Computed values

With HSE, we obtain for perovskite CrTlO₃ a V/N of 10.9 Å3/atom.
With r²SCAN+rVV10, we obtain for GaAgTe₂ (I4̄2d) a V/N of 30.1 Å3/atom. Experiment gives it a volume of 29.51 Å³/atom (diffraction).